Computed values

r2SCAN-L run on rock-salt CTa [Fm-3m], +1.5% shear strain between [001] and [110] finished: average DOS within approximately ±0.2 eV of the Fermi level = 0.320 states/eV per atom, average Fermi velocity = 9.332 10⁵ m/s, strain energy E_s = 1.444 meV atom⁻¹, shear stress = 2.828 GPa
PBEsol run on CdZrO3 [Pnma] finished: enthalpy of formation = -2.49 eV atom⁻¹
PBEsol run on ordered K0.5Na0.5MgAs [P4mm] (remark: doubtful) finished: orientationally averaged effective hole mass (harmonic average) = 0.296 m_e
r²SCAN run on AgAu2CuSc2 [I4/mmm] finished: average volume per atom = 17.5 Å^3/atom
rVV10 run on Ca2CdIBr5 [Cm], +2.4% uniaxial strain along [010], other dimensions held (remark: without LO-TO splitting) finished: highest-frequency Γ mode without LO–TO splitting = 222 cm^-1
PBEsol+SOC run on AlIr2NbSr [I-4m2] finished: average DOS within approximately ±0.2 eV of the Fermi level = 0.860 states/eV per atom
r²SCAN run on AgB2CuS2Se2 [C2], -0.8% biaxial strain in the (010) plane finished: strain energy E_s = 0.760 meV atom⁻¹, mean in-plane stress σ_∥ (positive = tensile) = -0.929 GPa
PBEsol run on Ruddlesden-Popper Sr3Fe2O6 [I4/mmm], +1.5% shear strain between [001] and [110] (remark: not the ground state; without LO-TO splitting) finished: highest-frequency Γ mode without LO–TO splitting = 561 cm^-1
HSE12s run on Cd3Zn2Se3STe [Cm], +2% uniaxial strain along [010] (remark: without LO-TO splitting) finished: highest-frequency Γ mode without LO–TO splitting = 297 cm^-1
r2SCAN+D3(BJ) run on Se2Ta [R-3m], +3% biaxial strain in the (0001) plane finished: average volume per atom = 23.5 Å^3/atom; vs lab value: unstrained Se2Ta (P63/mmc): volume 21.75 Å³/atom (diffraction)
SevenNet-l3i5 (machine-learned potential) run on MoO2V [R-3m] (remark: without LO-TO splitting) finished: highest-frequency Γ mode without LO–TO splitting = 1041 cm^-1
PET-OMAD-S (machine-learned potential) run on LaGa6AlN8 [P-42m] finished: wavenumber of the lowest-lying optical phonon at the Brillouin zone centre (negative if imaginary) = 83.45 cm^-1, κ_l,avg (300 K) = 12.36 W m⁻¹ K⁻¹, phonon thermal conductivity κ_ph in the plane normal to c at 300 K = 14.56 W m⁻¹ K⁻¹, lattice contribution to the c-axis thermal conductivity at 300 K = 7.958 W m⁻¹ K⁻¹, average κ_L at 300 K (isotopically pure) = 12.78 W m⁻¹ K⁻¹
r²SCAN run on B2PtRh [I-4m2], at 1.5 GPa finished: calculated band gap = 0.00 eV
HSE06 run on CdSnS2 [R-3m], on the lattice of PbSnS2 finished: calculated lowest direct bandgap = 0.971 eV
PBEsol run on ordered Al2As0.5Sb0.5Bi [P2/m], at 1.5 GPa finished: maximum distance from Al to its first-shell neighbors = 3.022 angstrom, dilatation ΔV/V = -2.196 %
PET-OMAD-S (machine-learned potential) run on ordered In0.2Ga0.4Al0.4As [I-4m2] finished: average volume per atom = 23.8 Å^3/atom
HSE06 run on Cd4Zn2Se5Te [P3m1], at 2 GPa finished: calculated lowest direct bandgap = 0.778 eV
r²SCAN run on LiS2Y [P2/m] finished: conduction-band effective mass = 0.74 m_e
PET-OMAD-S (machine-learned potential) run on HfPdAgIn [F-43m] finished: bulk modulus K = 133 GPa
r²SCAN run on Ag3AuTe2 [R32] finished: calculated band gap = 0.58 eV; vs lab value: Ag3AuTe2 (cubic petzite, I4132): band gap 0.58 eV (powder, 300 K, UV-Vis-NIR diffuse reflectance)
PBEsol run on C3Ta3Ti2W [P3m1] finished: wavenumber of the lowest-lying optical phonon at the Brillouin zone centre (negative if imaginary) = -42.87 cm^-1
PBEsol run on Co4NbV3 [I4/mmm] finished: bulk modulus K = 239 GPa
r2SCAN-L run on AuCsKSb [Ama2] (remark: doubtful) finished: conduction-band effective mass = 0.60 m_e
HSE06 run on Ag2GaGeSr [Imm2] (remark: without LO-TO splitting) finished: highest-frequency Γ mode without LO–TO splitting = 203 cm^-1